Computed values

compound  symmetry  case  theory  remark  result  experimental value
2H-WTe2  -  -  rVV10  -  crystal density 9.126 g/cm3; average distance from each atom to its closest neighbor 2.768 Å; a-axis length 3.597 Å; c lattice constant 14.26 Å; average distance from the Te site to its 3 nearest neighbors 2.768 Å  WTe2 (orthorhombic, Pmn21): density = 9.43 g/cm³ (298 K)
MgBa2S3  P-6  -  SevenNet-0 (machine-learned potential)  -  formation energy from the elements -1.6 eV per atom  -
KInS2  I-42d  -  PET-OMAD-S (machine-learned potential)  -  formation energy from the elements -0.9 eV per atom  -
Hf3TiSe4Te4  -  sheet, on the lattice of Hf3ZrSe4Te4  rSCAN  doubtful  average DOS within approximately ±0.2 eV of the Fermi level 0.161 states/eV per atom  -
ReMo3S8  P-6m2  -1.2% equibiaxial strain in (0001)  PBE+D3(BJ)  -  calculated bandgap energy 0.0 eV  -
wurtzite GaAs  P6_3mc  -  revTPSS  -  volume 23 Å³ per atom  GaAs (F-43m): volume = 22.59 Å³/atom (diffraction)
MgSnZn2O4  C2/m  -  SevenNet-0 (machine-learned potential)  -  lowest ω_opt(Γ) (< 0 if imaginary) -133.5 cm-1  -
ordered Hf0.5Zr0.5N  P-6m2  under uniaxial strain of -0.5% in the [1-100] direction  LAK  -  volume 12 Å³ per atom  -
Fe4SrKAs4  C2/m  under uniaxial strain of +0.5% in the [001] direction  PBE  -  average DOS within approximately ±0.2 eV of the Fermi level 0.878 states/eV per atom  -
Ca3Mn2O7  Cmcm  -3.6% biaxial strain in the (001) plane  PBEsol  -  volume 10 Å³ per atom  unstrained Ca3Mn2O7 (Cmcm): volume = 11.21 Å³/atom (diffraction)
Ga2Y  P6/mmm  -  r2SCAN  -  average DOS within approximately ±0.2 eV of the Fermi level 0.358 states/eV per atom; ⟨vF⟩ 6.879 10⁵ m/s  -
rutile IrO2  -  -  r2SCAN  without LO-TO splitting  top zone-centre optical mode 754 cm-1  highest zone-centre phonon = 752 cm⁻¹ (rutile, A1g, highest of Raman-active modes only, Raman scattering)
ordered Sc0.25In0.5Ga0.25N  P3m1  -  PBEsol  -  volume 14 Å³ per atom  -
Zn3Hg2CdTe6  Cm  -  SevenNet-l3i5+D3(BJ) (machine-learned potential)  -  formation energy from the elements -0.3 eV per atom  -
WMoS3Se  P3m1  -0.5% biaxial strain in the (0001) plane  MACE-MPA-0+D3(BJ) (machine-learned potential)  -  volume 18 Å³ per atom  -
theta-TaN  -  under uniaxial strain of +1.2% in the [0001] direction  r2SCAN  -  average DOS within approximately ±0.2 eV of the Fermi level 0.027 states/eV per atom; total energy per atom referenced to zero strain 3.851 meV/atom; axial stress under uniaxial loading (tensile positive) 9.485 GPa  -